With HSE06 hybrid DFT, we obtain for As$_2$MgO$_6$ (space group P$\bar{3}$1m) (-2.4% uniaxial deformation along [11$\bar{2}$0]) a lowest optical phonon frequency at Γ (imaginary shown as negative) of 204.3 cm⁻¹. Calculations on HfN$_4$TiZr$_2$ (space group Pmm2) with PET-OMat-S (machine-learned potential) yield a lowest optical phonon frequency at Γ (imaginary shown as negative) of 122.3 cm⁻¹. Calculations on BGa$_3$P$_4$ (space group P$\bar{4}$m2) (biaxially strained by +2.25% in the (001) plane) with GFN1-xTB (tight binding) yield a lowest optical phonon frequency at Γ (imaginary shown as negative) of 74.06 cm⁻¹. With r2SCAN meta-GGA, we obtain for CHfN$_3$Ta$_3$ (space group Pm$\bar{3}$m) a lowest optical phonon frequency at Γ (imaginary shown as negative) of 70.04 cm⁻¹. Calculations on Si$_3$Ti$_2$ (space group Fdd2) with DFT (PBEsol) yield a lowest optical phonon frequency at Γ (imaginary shown as negative) of 117.2 cm⁻¹, a λ$_e$-ph of 0.545 and an electron mean free path at 300 K of 3.529 nm. Calculations on Y2SnSe4 (space group C2/m) with DFT (PBEsol) yield a lowest optical phonon frequency at Γ (imaginary shown as negative) of 50.99 cm⁻¹. With DFT (PBEsol), we obtain for InO$_2$Ti$_4$Zn (space group P$\bar{6}$m2) (biaxially strained by +1.2% in the (10$\bar{1}$0) plane) a lowest optical phonon frequency at Γ (imaginary shown as negative) of 72.16 cm⁻¹. Calculations on AuAg2In (space group I-4m2) with r2SCAN meta-GGA yield a lowest optical phonon frequency at Γ (imaginary shown as negative) of 79.21 cm⁻¹, an ab-plane electron-phonon resistivity at 300 K of 6.575 μΩ-cm, a phonon contribution to the c-axis resistivity at 300 K of 5.955 μΩ-cm, a λ$_e$-ph of 0.377 and an electron mean free path at 300 K of 14.90 nm. Calculations on PtV2Si2 (space group P4/mbm) with MACE-MPA-0 (machine-learned potential) yield a lowest optical phonon frequency at Γ (imaginary shown as negative) of 71.42 cm⁻¹. With DFT (PBEsol), we obtain for NbSb$_2$Sn$_2$Zr (space group P4mm) (lattice parameters set to ZrNbGe$_2$Sb$_2$ values) a lowest optical phonon frequency at Γ (imaginary shown as negative) of 96.20 cm⁻¹. With DFT (PBEsol), we obtain for AgBaLaS$_3$ (space group Cmcm) (-3% uniaxial deformation along [001]) a lowest optical phonon frequency at Γ (imaginary shown as negative) of 49.70 cm⁻¹. Calculations on Fr2KTl3Cl6 (space group Amm2) with PET-MAD-S 1.6 (machine-learned potential) yield a lowest optical phonon frequency at Γ (imaginary shown as negative) of -42.54 cm⁻¹. Calculations on Hf$_3$N$_4$Nb (space group P$\bar{6}$m2) with DFT (PBEsol) yield a lowest optical phonon frequency at Γ (imaginary shown as negative) of 89.22 cm⁻¹, an ab-plane electron-phonon resistivity at 300 K of 90.16 μΩ-cm, a phonon contribution to the c-axis resistivity at 300 K of 15.12 μΩ-cm, a λ$_e$-ph of 0.530 and an electron mean free path at 300 K of 4.634 nm. Calculations on Ti6N (space group P-31m) (+1% biaxial strain in the (0001) plane) with GFN1-xTB (tight binding) yield a lowest optical phonon frequency at Γ (imaginary shown as negative) of 166.2 cm⁻¹. Calculations on F$_8$HfSn$_2$ (space group C2/m) with rVV10 yield a lowest optical phonon frequency at Γ (imaginary shown as negative) of 60.95 cm⁻¹. Calculations on F$_6$HfV (space group Fm$\bar{3}$m) (lattice parameters set to HfNbF$_6$ values) with MACE-MPA-0 (machine-learned potential) yield a lowest optical phonon frequency at Γ (imaginary shown as negative) of 93.35 cm⁻¹. Calculations on SeTeZr (space group C2/m) (-0.8% uniaxial deformation along [100]) with rVV10 yield a lowest optical phonon frequency at Γ (imaginary shown as negative) of 62.44 cm⁻¹. With SevenNet-0 (machine-learned potential), we obtain for Fe$_7$Ni (space group Im$\bar{3}$m) a lowest optical phonon frequency at Γ (imaginary shown as negative) of 65.37 cm⁻¹. With r2SCAN meta-GGA, we obtain for Ca$_2$GaNiPt (space group Imm2) (at 1.5 gigapascals) a lowest optical phonon frequency at Γ (imaginary shown as negative) of 102.9 cm⁻¹. Calculations on PtWZr$_6$ (space group I4/mmm) (lattice parameters set to Nb$_6$WPt values) with r2SCAN meta-GGA yield a lowest optical phonon frequency at Γ (imaginary shown as negative) of 80.20 cm⁻¹. Calculations on Cu2CdGeS2Se2 (space group Fmm2) with HISS yield a lowest optical phonon frequency at Γ (imaginary shown as negative) of 58.51 cm⁻¹. Calculations on AlAuCuZr (space group F$\bar{4}$3m) with SOGGA11 yield a lowest optical phonon frequency at Γ (imaginary shown as negative) of 91.56 cm⁻¹. With r2SCAN meta-GGA, we obtain for GaMnSi (space group I4/mmm) (biaxially strained by +1% in the (001) plane) a lowest optical phonon frequency at Γ (imaginary shown as negative) of 90.00 cm⁻¹. Calculations on C$_2$NbV$_2$ (space group R$\bar{3}$m) with DFT (PBEsol) yield a lowest optical phonon frequency at Γ (imaginary shown as negative) of 171.9 cm⁻¹. Calculations on AuCa$_2$Zn$_2$ (space group Immm) with r2SCAN meta-GGA yield a lowest optical phonon frequency at Γ (imaginary shown as negative) of 62.19 cm⁻¹, a λ$_e$-ph of 0.412 and an electron mean free path at 300 K of 7.330 nm. With r2SCAN meta-GGA, we obtain for IrRhZnAl (space group F-43m) (-2.4% biaxial strain in the (110) plane, other dimensions held) a lowest optical phonon frequency at Γ (imaginary shown as negative) of 193.0 cm⁻¹. With r²SCAN+D3(BJ), we obtain for 1T-Se$_2$Sn (space group P$\bar{3}$m1) (at 2 gigapascals) a lowest optical phonon frequency at Γ (imaginary shown as negative) of 132.5 cm⁻¹, an average lattice thermal conductivity at 300 K of 7.518 W/m-K, a phonon thermal conductivity perpendicular to the c-axis at 300 K of 10.03 W/m-K and a mean κ$_{lat}$ of the monoisotopic crystal at T = 300 K of 7.688 W/m-K. Measurements on Se2Sn (P-3m1) at ambient pressure find a thermal conductivity of 6.9 W/(m K) (single crystal, in the basal plane, 300 K, laser flash). With PET-OMAD-S (machine-learned potential), we obtain for IrPtRhTi (space group Pmmm) a lowest optical phonon frequency at Γ (imaginary shown as negative) of 127.4 cm⁻¹. With DFT (PBEsol), we obtain for AgSi$_2$SrZn (space group I$\bar{4}$m2) a lowest optical phonon frequency at Γ (imaginary shown as negative) of 82.55 cm⁻¹, an ab-plane electron-phonon resistivity at 300 K of 12.91 μΩ-cm, a phonon contribution to the c-axis resistivity at 300 K of 16.04 μΩ-cm, a λ$_e$-ph of 0.287 and an electron mean free path at 300 K of 14.58 nm. With MACE-MPA-0 (machine-learned potential), we obtain for Ni$_2$PtSi$_4$ (space group R$\bar{3}$m) (at 6 gigapascals) a lowest optical phonon frequency at Γ (imaginary shown as negative) of 83.95 cm⁻¹. With DFT (PBEsol), we obtain for Sc3TaO7 (space group C2221) a lowest optical phonon frequency at Γ (imaginary shown as negative) of -63.90 cm⁻¹. Calculations on IrMnNiPt (space group Pmmm) (lattice parameters set to VNiIrPt values) with PET-OMat-S (machine-learned potential) yield a lowest optical phonon frequency at Γ (imaginary shown as negative) of 115.4 cm⁻¹.